r²SCAN+rVV10 run on Rb₄Ge(P₂Se₆)₂ (Pca2₁, orthorhombic) finished: atomization energy per atom = 3.23 eV/atom
vdW-DF3-opt2 run on rock-salt BaSe (Fm-3m, cubic) finished: average volume per atom = 35.7 Å^3/atom [experimental value: volume = 35.94 Å³/atom (diffraction)]
DFT-PBEsol run on Li2ZrF6 (P-31m) finished: ω_max(Γ) with LO-TO splitting = 620 cm⁻¹
vdW-DF-cx run on NaSc(SeO₃)₂ (Pnma, orthorhombic) finished: a-axis length = 12.643 angstrom, lattice parameter b = 5.525 angstrom, unit-cell parameter c = 8.162 angstrom [experimental value: a = 12.807, b = 5.465, c = 8.141 Å (298 K, diffraction, on the paper's own axes)]
AM05 run on perovskite KCoF3 (Pm-3m) finished: C33 = 131 GPa, C44 = 29.7 GPa, C66 = 29.7 GPa
HSE06+D3 run on hexagonal MnPtGa finished: a-axis length = 4.318 angstrom, unit-cell parameter c = 5.460 angstrom [experimental value: a = 4.328, c = 5.576 Å (diffraction)]
PBE0 run on pyrite-type MnSe₂ finished: site-resolved spin magnetic moment of Mn = 4.49 μ_B [experimental value: ordered moment = 5 μB (cubic, for Mn, 4.2 K)]
revTPSS run on alpha-Bi₂O₃ finished: longitudinal acoustic velocity (v_L) = 3.33 km/s, transverse sound velocity = 1.81 km/s, characteristic Debye temperature Θ = 233 K [experimental value: Debye temperature = 316 K (α)]